First-principles data

| Crystal | Space group | Case | Functional | Remark | Result | lab value |
|---|---|---|---|---|---|---|
| NbMo2Si6 | C222 | -2% (001) biaxial strain | DFT-r2SCAN | without LO-TO splitting | top optical phonon 426 cm⁻¹ | - |
| CeCo2P2 | I4/mmm | - | DFT-r2SCAN | doubtful | density of states within about 0.4 eV of the Fermi level 0.864 states/eV per atom; spin polarisation near the Fermi level -45.13 %; highest zone-centre vibration of the computed cell 377.0 cm⁻¹; largest spin moment on one atom 1.073 μB | - |
| Ir2Cu5 | C2/m | - | DFT-PBEsol | - | energy of formation 0.1 eV per atom | - |
| CuNbO3 | C2/m | -1.5% (100) biaxial strain | DD-RSH-CAM | - | calculated smallest direct gap 3.104 eV | unstrained CuNbO3 (C2/m): smallest direct gap 2.09 eV (powder, diffuse reflectance) |